Calculated properties

| Compound | Space group | System | lab value | Functional | Remark | Result |
|---|---|---|---|---|---|---|
| 4H-silicon carbide | P63mc, no. 186 | ε_biax = +1.5% in the (0001) plane | unstrained SiC (3C (zinc blende), F-43m): highest zone-centre phonon 797.5 cm⁻¹ (292 K, FTIR reflectance) | PET-OMat-S (machine-learned potential) | without LO-TO splitting | highest Γ-point phonon frequency 883 cm-1 |
| tetragonal NiMn | P4/mmm, no. 123 | +1.5% [001] uniaxial strain | unstrained NiMn (P4/mmm): volume 11.89 Å³/atom (diffraction) | DFT (PBEsol) | - | atomic volume 11.0 Å³ per atom |
| trigonal InBiSe | P3m1, no. 156 | - | - | DFT (PBEsol) | - | heat of formation -0.15 eV atom⁻¹ |
| tetragonal Pb2SnHfO6 | P4/mmm, no. 123 | - | - | DFT (PBEsol) | - | atomic volume 13.9 Å³ per atom |
| beta-Fe2PO5 | - | -1% [110] uniaxial strain | unstrained Fe2PO5 (Pnma): ordered moment 4.22 μB (for Fe, the larger of two iron sites, at 12.1 K) | DFT (PBEsol) | - | DOS within ~0.4 eV of E_F 0.519 states/eV per atom; largest atomic spin magnetic moment 3.531 μB; total energy per atom referenced to zero strain 0.624 meV atom⁻¹; uniaxial stress (tension positive) -1.948 GPa |
| orthorhombic La4Mn3FeSi4 | Pmm2, no. 25 | ε_biax = +3% in the (001) plane | - | LAK | - | DOS within ~0.4 eV of E_F 0.755 states/eV per atom; spin polarisation in the vicinity of the Fermi level -32.33 %; largest atomic spin magnetic moment 3.352 μB |
| orthorhombic ordered W0.25Mo0.75Te2 | Pmm2, no. 25 | -1% [100] uniaxial strain | - | rev-vdW-DF2 | - | atomic volume 25.2 Å³ per atom |
| trigonal ordered ZnTe0.25S0.25Se0.5 | P3m1, no. 156 | - | - | r2SCAN meta-GGA | - | atomic volume 23.3 Å³ per atom |
| monoclinic SnWS4 | P2/m, no. 10 | - | - | rev-vdW-DF2 | - | minimum first-shell coordination distance d_min of S 2.377 Å; longest S bond length in the first coordination shell 2.660 Å |
| TiSSe | - | two-dimensional crystal, strained +2% along both in-plane axes | - | GFN1-xTB (tight binding) | - | frequency of the lowest Γ-point optical mode (negative values denote imaginary frequencies) 155.3 cm-1 |
| hexagonal CsBe3NiF9 | P-6c2, no. 188 | - | - | PBE+U | - | net magnetization 0.14 μ_B/atom |
| orthorhombic ZnGaAlO4 | Imma, no. 74 | - | - | HSE06 hybrid DFT | - | calculated E_gap 5.11 eV |